According to PBEsol, Bi2CrNiO6 (P4mm) has a ΔHf of -1.32 eV atom⁻¹. According to Tersoff (force field), bromellite (beryllia) (+3.6% biaxial strain in the (0001) plane, other dimensions held) has an energy difference ΔE with respect to the unstrained lattice of 31.21 meV per atom and a mean in-plane stress (negative in compression) of 17.39 GPa. At the rev-vdW-DF2 level, Pt4S3Se5 (P3m1) (+4.5% shear strain between [0001] and [1-100]) shows a computed bandgap energy of 0.00 eV. According to PW91, thallium lead triiodide (Pm-3m) has a computed bandgap energy of 1.29 eV. In the lab, TlPbI3 (Cmcm) shows a band gap of 2.23 eV (powder, 295 K, diffuse reflectance). At the MACE-MPA-0 (machine-learned potential) level, CoRh2O4 (Fd-3m) (-1% biaxial strain in the (001) plane) shows an energy difference ΔE with respect to the unstrained lattice of 1.216 meV per atom and a mean in-plane stress (negative in compression) of -1.738 GPa. At the HSE06 level, indium gallium zinc oxide (R3m) shows a computed smallest valence-to-conduction band gap at the same k-point of 2.966 eV. In experiments on InGaZnO4 (R-3m), the band gap is 3.27 eV (powder, optical gap). At the PET-MAD-S 1.6 (machine-learned potential) level, Ti2VMoN4 (Cm) shows a mean atomic volume of 9.4 Å³/atom. At the LDA (VWN) level, titanium(IV) sulfide (P-3m1) (+1.5% biaxial strain in the (0001) plane) (remark: doubtful) shows a DOS within ~0.2 eV of EF of 0.186 states/eV per atom.